DFT results

When PdLa2O4 (I4/mmm) is measured, the density is 7.177 g/cm³ (powder, X-ray). According to PBE, Nd2CuO4-type PdLa2O4 has a density of 7.03 g/cc, an energy relative to the most stable decomposition products of 58 meV atom⁻¹, an E_coh per atom of 6.08 eV/atom and a DOS(E_F) of 0.45 per eV per atom.
According to r2SCAN+rVV10, CaBi2Te4 [R-3m] has a density of 6.59 g/cc and an E_coh per atom of 3.19 eV/atom.
At the r²SCAN level, WTiNa2O4 [Pmma] shows a calculated energy gap of 1.32 eV.
As measured, Pt2Si (I4/mmm) has a volume of 15.49 Å³/atom (diffraction). At the r²SCAN level, Pt2Si [I4/mmm] shows a mean atomic volume of 15.4 Å³ per atom.
According to PBE, Rh2VAl [Fm-3m] has a maximum local moment m_max of 1.13 Bohr magnetons, a magnetization of 0.34 T, a magnitude of the spin polarization at the Fermi level of 70 % and an energy change from FM to the most stable non-FM ordering of 21 meV per magnetic atom.
According to PBE, BaSbBr [Pnma] has a density of 5.03 g/cc, an energy relative to the most stable decomposition products of 51 meV atom⁻¹ and an E_coh per atom of 3.44 eV/atom.
According to HSEsol, TiLi3NaSe4 [P-43m] has a calculated min. direct gap of 3.44 eV, a density of 2.96 g/cc and an energy relative to the most stable decomposition products of 33 meV atom⁻¹.
At the HSE06 level, full-Heusler AlTaFe2 [Fm-3m] shows a calculated min. direct gap of 1.79 eV.
Measurements on SnHfS3 (Pnma) find a volume of 23.42 Å³/atom (diffraction). At the r2SCAN+rVV10 level, SnHfS3 [Pnma] shows a mean atomic volume of 23.7 Å³ per atom.
At the r2SCAN+U level, VTiO4 [Cmmm] shows a maximum local moment m_max of 0.83 Bohr magnetons, a magnetization of 0.00 T and an energy change from FM to the most stable non-FM ordering of -1 meV per magnetic atom.
At the r2SCANh level, Li2MgHfO4 [I-4m2] shows a net magnetic moment μ of 0.00 μ_B/atom.
According to r2SCAN+rVV10, ZnTl2Br4 [Ibam] has a density of 6.10 g/cc, an energy relative to the most stable decomposition products of 28 meV atom⁻¹ and an E_coh per atom of 2.73 eV/atom.
At the HSE06 level, AcCs3F6 [R3] shows a calculated energy gap of 7.43 eV.
At the r²SCAN level, BaBeSiO4 [P213] shows a mean atomic volume of 13.7 Å³ per atom.
At the r²SCAN level, Ga3MnLa [P4/nmm] shows a maximum local moment m_max of 3.90 Bohr magnetons, a magnetization of 0.00 T, a magnitude of the spin polarization at the Fermi level of 0.0 % and an energy change from FM to the most stable non-FM ordering of -99 meV per magnetic atom.
At the r²SCAN level, AuVTi2 [Fm-3m] shows an E_f of -0.18 eV/atom.
According to r²SCAN, Hg4SO4 [C2/c] has a density of 8.61 g/cc, an energy relative to the most stable decomposition products of 11 meV atom⁻¹ and an E_coh per atom of 2.60 eV/atom.
At the HSE06 level, TlV2S4 [Imm2] shows a calculated min. direct gap of 1.12 eV.
According to r²SCAN, AlCu2OsZr2 [P-3m1] has a density of 9.12 g/cc, an energy relative to the most stable decomposition products of 99 meV atom⁻¹, an E_coh per atom of 5.52 eV/atom and a DOS(E_F) of 0.73 per eV per atom.
At the PBE level, V2SnTi3S4 [P-6m2] shows an E_f of -1.03 eV/atom.
At the r²SCAN level, PbPdLu [P-62m] shows a density of 12.44 g/cc, an energy relative to the most stable decomposition products of -11 meV atom⁻¹, an E_coh per atom of 4.48 eV/atom and a DOS(E_F) of 0.32 per eV per atom.
At the r2SCAN+rVV10 level, V3ScO6 [R3] shows a calculated min. direct gap of 0.45 eV.
At the r²SCAN level, Sn2Ir2HfSb [R3m] shows a net magnetic moment μ of 0.00 μ_B/atom.
At the r2SCAN+rVV10 level, BeRb4P2 [R-3m] shows a density of 2.77 g/cc, an energy relative to the most stable decomposition products of -62 meV atom⁻¹ and an E_coh per atom of 2.53 eV/atom.
According to r²SCAN, MnLiF3 [P-1] has a maximum local moment m_max of 4.24 Bohr magnetons, a magnetization of 0.51 T and an energy change from FM to the most stable non-FM ordering of -19 meV per magnetic atom.
At the r²SCAN level, ZrSm2S5 [Pnma] (remark: 4f levels left out) shows a calculated energy gap of 1.41 eV.
According to PBE, Na2AuBi [Cmcm] has a density of 6.80 g/cc, an energy relative to the most stable decomposition products of -29 meV atom⁻¹ and an E_coh per atom of 2.32 eV/atom.
According to r2SCAN+rVV10, MnMgS2 [Pmma] has a net magnetic moment μ of 0.00 μ_B/atom.
According to r2SCAN+U, TiMnBa2O6 [R3m] has an E_f of -2.99 eV/atom.
According to HSE06, HfNa3F7 [Cm] has an E_f of -3.41 eV/atom.
According to r2SCAN+U, Co3O10P2H [P1] has a net magnetic moment μ of 0.00 μ_B/atom.
At the r²SCAN level, Zn2IrSc [Fm-3m] shows a mean atomic volume of 15.0 Å³ per atom.